| Compound | Symmetry | System | Functional | Result | experiment |
|---|---|---|---|---|---|
| rhombohedral Nd4HgS2 | R-3m, rhombohedral | - | r2SCAN meta-GGA | average volume per atom 28.4 A^3/atom | - |
| trigonal BaMg2P2 | P-3m1, trigonal | temperature: 300 | DFT (PBEsol) | lattice thermal conductivity κl parallel to c at room temperature from Boltzmann transport calculations with the PBEsol functional 4.85 W/(m·K) | - |
| Ti3Pd4Zn4 | Immm | - | r2SCAN meta-GGA | average volume per atom 14.8 A^3/atom | - |
| trigonal Mn5Co6Ga | P-3m1, trigonal | (10-12) facet | r2SCAN meta-GGA | surface energy σ 2.21 J m-2 | - |
| triclinic Sc4Ti3O12 | P-1, triclinic | - | DD-RSH-CAM | theoretical E_gap 5.53 eV | - |
| trigonal LiCu2Se2 | P-3m1, trigonal | - | r2SCAN meta-GGA | formation energy -0.55 eV/atom | - |
| tetragonal FeCo5Al4 | P4/mmm, tetragonal | (111) facet | r2SCAN meta-GGA | surface energy σ 2.52 J m-2 | - |
| chalcopyrite zinc tin diphosphide | - | - | HSE06+D3 | theoretical E_gap 1.91 eV | band gap = 1.45 eV (298 K) |
| chalcopyrite copper aluminium ditelluride | - | - | AMSET without the carriers' screening of phonons (r2SCAN's bands fitted to HSE06's, with spin-orbit coupling) | μp at 600 K from AMSET 74 cm²/(V s); maximum p-type power factor at 600 K from AMSET 24.6 μW/(cm K²); S (AMSET, p = 10¹⁹ cm⁻³, T = 600 K) 372 uV/K; maximum p-type thermoelectric figure of merit at 600 K (assumed κL) 0.84; AMSET hole mobility along the second-best axis at 600 K 72 cm²/(V s); hole POP scattering rate at 600 K (undoped crystal) 41.0 per ps | - |
| pyrite-type NiSe2 | Pa-3 | - | r2SCAN meta-GGA | formation energy -0.33 eV/atom | formation enthalpy = -108.9 kJ/mol (298 K, quoted from Gmelin's Handbook of Inorganic Chemistry) |
| orthorhombic La3PtSi2 | Pnma, orthorhombic | - | r2SCAN meta-GGA | bulk modulus B0 57 GPa | - |
| tetragonal Ag2ZnSiSe4 | I-4, tetragonal | (121) facet | r2SCAN meta-GGA | surface energy σ 0.40 J m-2 | - |
| Heusler Co2NbAl | - | (331) facet | r2SCAN meta-GGA | surface energy σ 2.87 J m-2 | - |
| trigonal La3Ga5GeO14 (lanthanum gallium germanate) | P3, trigonal | - | TASK | theoretical E_gap 5.38 eV | - |
| RbPbAsO4 | P21/m | - | G₀W₀@r2SCAN (with r2SCAN's spin-orbit coupling added) | minimum vertical band gap from one-shot GW with spin-orbit coupling 5.19 eV; smallest vertical gap minus band gap by single-shot GW including spin-orbit effects 0.03 eV | - |
| orthorhombic BaCu2SnSe4 (BCTSe) | Ama2, orthorhombic | - | Boltzmann equation in the hybrid HSE06 | κC/(κP + κC) at room temperature (phonon BTE, HSE06) 13.16 %; lattice thermal conductivity anisotropy ratio κ_max/κ_min at room temperature (BTE, HSE06) 1.38; HSE06-BTE phonon thermal conductivity at room temperature, minimised over all directions 0.94 W/(m·K); HSE06-BTE average phonon linewidth normalized by frequency at room temperature 5.20 %; Tr(κph)/3 at room temperature at the HSE06 level 1.14 W/(m·K) | - |